Simulation summary

crystal & space group & functional & result & experiment \\
\hline
ZrO2 & Pbca & hybrid DFT (HSE06) & calculated E_g^dir 5.20 eV & ZrO2 (monoclinic, P21/c): smallest direct gap 5.3 eV (electron energy loss spectroscopy) \\
Ag3Nb4O12 & R3, no. 146 & DFT (r2SCAN) & maximum magnetic moment on an individual atom 0.18 μB; magnetisation μ_0M 0.05 T; FM stabilisation energy against the most favourable competing order 4 meV per magnetic atom & - \\
Zn2Br2ClF & Cmc21, no. 36 & hybrid DFT (HSE06) & net magnetic moment μ 0.0 μ_B/atom & - \\
(100)-oriented LiTaGa2 surface & P4/mmm, no. 123 & DFT-PBEsol & work function Φ 3.7 eV & - \\
Cu12SnSi5O18 & P1 & B3LYP & formation energy from the elements -1.6 eV per atom & - \\
Hf2ZrCN2 & C2/c & DFT (r2SCAN) & theoretical density 11.19 g/cm^3; energy above the lowest-energy combination of other phases 13 meV atom⁻¹; cohesive energy 7.62 eV per atom; electronic DOS g(E_F) 0.24 per eV per atom & - \\
(110)-oriented beta′-MgAg surface & - & DFT (r2SCAN) & γ_surf 0.9 J m⁻² & - \\
ScCo7Ga16 & I4/mmm & DFT (r2SCAN) & theoretical density 6.96 g/cm^3; energy above the lowest-energy combination of other phases 101 meV atom⁻¹; cohesive energy 3.61 eV per atom; electronic DOS g(E_F) 0.37 per eV per atom & - \\